DFT results

formula  symmetry  measured  method  remark  calculated energy gap [eV]
calcium uranium sulfide CaUS₃  Pnma  -  DFT-HSE06  -  1.81
C18H20N6O6  P-1  -  r²SCAN+rVV10  -  3.20
C₁₆H₈N₄O₄  P-1  -  r²SCAN+rVV10  -  2.45
C₂H₃N₃OS  P-1  -  DFT-HSE06  -  4.45
C₂H₈AgClN₂O₄  P2₁/c  -  DFT-HSE06  -  5.15
Ho-Pd-Pb compound Ho₂Pd₂Pb  P4/mbm  -  DFT-r2SCAN  4f levels left out  0.00
Mg-Rh-Ag-In compound Mg₅Rh₂AgIn₂  P4/mbm  -  DFT-r2SCAN  -  0.00
actinium nickel manganese oxide Ac₂NiMnO₆  C2/m  -  DFT-HSE06  -  2.39
ordered Mg₀.₅Cd₀.₅Br₂  C2/m  -  DFT-HSE06  -  4.35
C6H6S5  P21/c  -  DFT-HSE06  -  2.84
KAuH2Cl8  P-1  -  DFT-HSE06  -  2.94
AsNa₃Ni₃O₈  P-1  -  DFT-HSE06  -  1.62
Sr-Ni-Al compound SrNi₂Al₉  I4₁/amd  -  DFT-r2SCAN  -  0.00
calcium ruthenium oxide CaRuO₃  R-3c  CaRuO3 (Pnma): band gap = 0 eV (a metal, no gap)  DFT-r2SCAN  -  0.00
lanthanum iridium telluride La₂IrTe  R3m  -  r²SCAN+rVV10  -  0.00
Cu2InGaSe4  I-4  -  DFT-HSE06  -  1.08
Ca2LaNi6Zn9  P6/mmm  -  DFT-r2SCAN  -  0.00
Li-Zr-Pt-Tl compound LiZrPtTl  F-43m  -  DFT-HSE06  -  1.28
Na₄CP₂O₇·2H₂O  P-4  -  DFT-HSE06  -  3.79
Mn2VI6  C2/m  -  DFT-HSE06  -  3.05
Cu4NiGe2S7  C2  -  DFT-HSE06  -  1.19
Fr2PtO2  I4/mmm  -  DFT-HSE06  -  2.92
ordered Mg₀.₅Zn₀.₅Se  Pmn2₁  -  DFT-HSE06  -  2.98
C₇H₁₀Cl₃NO₄  P3₁  -  DFT-HSE06  -  5.79
Ra₂BiCmO₆  C2/m  -  DFT-HSE06  -  1.98
CdKO₉P₃  P-6c2  -  DFT-HSE06  -  6.27
Mo-Cr-Ni-Ru compound MoCrNiRu  Pmmm  -  DFT-r2SCAN  -  0.00
La-Au-Al compound LaAuAl₃  I4mm  band gap = 0 eV (a metal, no gap)  DFT-r2SCAN  -  0.00
yttrium bismuth nitride Y₄BiN₃  P6₃/mmc  -  DFT-HSE06  -  0.00
Hg3MnTe4  P-43m  -  r²SCAN+rVV10  -  0.35
titanium palladium silicide Ti₂PdSi₂  P4/mbm  -  DFT-HSE06  -  0.00
Rb3CmP2S8  P21  -  r²SCAN+rVV10  -  2.18